DFT results

Calculations on hexagonal divanadium nitride with PET-OMat-S (machine-learned potential) yield a volume of 11 Å³/atom.
With PBE+D3(BJ), we obtain for FeS (ferrous sulfide) in P4/nmm, #129 a volume of 15 Å³/atom. Experiment gives it a volume of 17.03 Å³/atom (298 K, diffraction).
Calculations on Zn2SiO4 (zinc silicate) in I-42d, #122 with rigid-ion Morse (force field) yield a volume of 11 Å³/atom. In experiments on Zn2SiO4 (R-3), the volume is 12.46 Å³/atom (diffraction).
With PET-OMat-S (machine-learned potential), we obtain for GeSeSn2Te2 in P3m1, #156 a volume of 30 Å³/atom.
Calculations on cubic perovskite CsCdF3 in Pm-3m with PBE yield a volume of 19 Å³/atom.
With MACE-MPA-0 (machine-learned potential), we obtain for HfSiSm in I4/mmm, #139 (under 3 GPa) a volume of 22 Å³/atom.
Calculations on ZnSnN2 (zinc tin nitride) in P-6m2, #187 with optB86b-vdW yield a volume of 15 Å³/atom.
Calculations on Ge5Si in P3m1, #156 (+1% (0001) biaxial strain) with GFN1-xTB (tight binding) yield a volume of 24 Å³/atom.